{"formula": "NaBeSb", "sg": "P6_3/mmc, No. 194", "xc": "r²SCAN+rVV10", "bulk elastic modulus [GPa]": 38}
{"formula": "CsBa2Ta3O10", "sg": "P4/mmm, No. 123", "xc": "r²SCAN+rVV10", "bulk elastic modulus [GPa]": 104}
{"formula": "MgGa2SnN4", "sg": "P-42_1c, No. 114", "xc": "DFT-r2SCAN", "bulk elastic modulus [GPa]": 158}
{"formula": "Cd6Zn(SH)S6Cl", "sg": "Pm", "xc": "r²SCAN+rVV10", "bulk elastic modulus [GPa]": 40}
{"formula": "zircon-type ScAsO4", "sg": "I41/amd", "xc": "DFT-r2SCAN", "bulk elastic modulus [GPa]": 162}
{"formula": "U4Zr4P7", "sg": "R3m, No. 160", "xc": "DFT-r2SCAN", "bulk elastic modulus [GPa]": 101}
{"formula": "Ba8Zr3Ta4O24", "sg": "R-3m", "xc": "DFT-r2SCAN", "bulk elastic modulus [GPa]": 127}
{"formula": "Zr2CO", "sg": "P63mc", "xc": "DFT-r2SCAN", "bulk elastic modulus [GPa]": 209}
{"formula": "Pd4Pt4Bi", "sg": "I4/mmm, No. 139", "xc": "DFT-r2SCAN", "bulk elastic modulus [GPa]": 195}
{"formula": "PaPt2In", "sg": "Amm2, No. 38", "xc": "DFT-r2SCAN", "bulk elastic modulus [GPa]": 148}
{"formula": "ZnAl4As4Se", "sg": "R3m, No. 160", "xc": "DFT-r2SCAN", "bulk elastic modulus [GPa]": 73}
{"formula": "Zr3Be4Si2", "sg": "P-3m1", "xc": "DFT-r2SCAN", "bulk elastic modulus [GPa]": 137}
{"formula": "Zr3Pd2InN", "sg": "Fd-3m, No. 227", "xc": "DFT-PBEsol", "bulk elastic modulus [GPa]": 167}
{"formula": "MgGaSbTe", "sg": "R3m", "xc": "r²SCAN+rVV10", "bulk elastic modulus [GPa]": 45}
{"formula": "CuCdAlS3", "sg": "Cm, No. 8", "xc": "DFT-r2SCAN", "bulk elastic modulus [GPa]": 76}
{"formula": "ZnAl3", "sg": "Pm-3m, No. 221", "xc": "DFT-r2SCAN", "bulk elastic modulus [GPa]": 89}
{"formula": "Ca3V17O20", "sg": "R-3m, No. 166", "xc": "r²SCAN+U", "bulk elastic modulus [GPa]": 173}
{"formula": "Mg4VO5", "sg": "R-3m, No. 166", "xc": "DFT-r2SCAN", "bulk elastic modulus [GPa]": 171}
{"formula": "CoPdPt2", "sg": "P4/mmm, No. 123", "xc": "DFT-r2SCAN", "bulk elastic modulus [GPa]": 227}
{"formula": "Zr4InC2", "sg": "P6_3/mmc, No. 194", "xc": "DFT-r2SCAN", "bulk elastic modulus [GPa]": 127}
{"formula": "Cs4PbSnGe2", "sg": "I-4", "xc": "r²SCAN+rVV10", "bulk elastic modulus [GPa]": 15}
{"formula": "Na2PtAu3", "sg": "R-3m, No. 166", "xc": "DFT-r2SCAN", "bulk elastic modulus [GPa]": 95}
{"formula": "VPt8", "sg": "I4/mmm, No. 139", "xc": "DFT-r2SCAN", "bulk elastic modulus [GPa]": 272}
{"formula": "Ag2Ge2O7", "sg": "C2/c, No. 15", "xc": "DFT-r2SCAN", "bulk elastic modulus [GPa]": 52}
{"formula": "MgBe3Te4", "sg": "I-42m", "xc": "r²SCAN+rVV10", "bulk elastic modulus [GPa]": 54}
{"formula": "V2FePd3", "sg": "P4/mmm, No. 123", "case": "spin polarization neglected", "xc": "DFT-r2SCAN", "bulk elastic modulus [GPa]": 212}
{"formula": "Ba3Ge4S", "sg": "I4/mcm", "xc": "DFT-r2SCAN", "bulk elastic modulus [GPa]": 38}
{"formula": "Er6Ni5Si5I", "sg": "P-6m2, No. 187", "xc": "DFT-r2SCAN", "bulk elastic modulus [GPa]": 91}
{"formula": "Ti3SnO8", "sg": "P2, No. 3", "xc": "DFT-r2SCAN", "bulk elastic modulus [GPa]": 217}
{"formula": "Ba6Sr21O26", "sg": "Fm-3m, No. 225", "xc": "DFT-r2SCAN", "bulk elastic modulus [GPa]": 83}
{"formula": "TiSb2", "sg": "I4/mcm", "experiment": "bulk modulus = 91 GPa (CuAl2-type, resonant ultrasound spectroscopy)", "xc": "r²SCAN+rVV10", "bulk elastic modulus [GPa]": 98}
{"formula": "cristobalite-type phosphorus oxynitride", "sg": "I2_12_12_1, No. 24", "experiment": "PON (alloy, I-42d): bulk modulus = 71 GPa (X-ray diffraction in a diamond anvil cell to 48 GPa)", "xc": "r²SCAN+rVV10", "bulk elastic modulus [GPa]": 60}